Ba₃ZnGe₂ (space group Pnma) by r²SCAN => ΔEf -0.57 eV atom⁻¹
Ba₃W₂O₉ (space group R-3c) by r²SCAN => elongation of the Wulff shape 1, flatness of the equilibrium crystal shape 1.451, relative area of the most exposed facet family in the Wulff construction 73 %, area-averaged γ of the equilibrium crystal shape (ECS) 0.49 J m-2, nanoparticle formation energy (size 5 nm) -2.855 eV atom⁻¹, equilibrium crystal shape (ECS) sphericity Ψ 0.87
CuTaO₃ (10-11) surface (space group R-3c) by r²SCAN => surface formation energy 0.90 J m-2
Bi₂O₂(SO₄) (space group C2/c) by r²SCAN => magnetic moment per atom 0.00 Bohr magnetons per atom
Zr8C3N4 (space group I4/mmm) by r²SCAN => ΔEf -1.51 eV atom⁻¹
CsC2AsH6Se2 (space group C2/c) by HSE => V/N 19.5 A^3/atom [experimental value: volume 18.13 Å³/atom (292 K, diffraction)]
CeCo₂Si₂ (105) surface (space group I4/mmm) by r²SCAN => WF 3.57 eV
HfRuSb (110) surface (space group F-43m) by r²SCAN => surface formation energy 1.54 J m-2